Zr-Ni compound ZrNi$_{7}$ in No. 187 | AM05+SOC | magnetization M: 0.15 μ_B/atom
sodium magnesium bismuth iodide (NaMgBiI$_{6}$) in No. 149 | PBEsol | Hill shear modulus: 6.20 GPa | Hill-averaged Young's modulus: 16.35 GPa | C$_{11}$: 28.61 GPa | C$_{12}$: 13.96 GPa | C$_{13}$: 9.14 GPa
C7H10O5 in P21 | HSE06+D3(BJ) | volume: 9.0 A^3/atom; vs lab value: volume 8.64 Å³/atom (293 K, diffraction)
iron fluoride (FeF$_{4}$) in No. 121 | r2SCAN+rVV10 | largest on-site spin moment: 3.092 Bohr magnetons
In$_{2}$Si$_{2}$O$_{7}$ in No. 11, +1.5% uniaxial strain parallel to [100] | r2SCAN+D4 (remark: doubtful) | hole effective mass m$_{h}$* harmonically averaged over directions: 3.758 m0
Ba$_{2}$Zn$_{2}$PBiO in No. 8 | HSE06 | E$_{f}$: -1.17 eV atom⁻¹
W-Pt-Ni-Al compound WPtNi$_{2}$Al$_{4}$ in No. 160, +2.25% uniaxial strain parallel to [11$\bar{2}$0] | HSE06 | calculated electronic band gap: 0.00 eV
Ca2CoWO6 in P21/c, no spin | HSE06 | calculated electronic band gap: 0.00 eV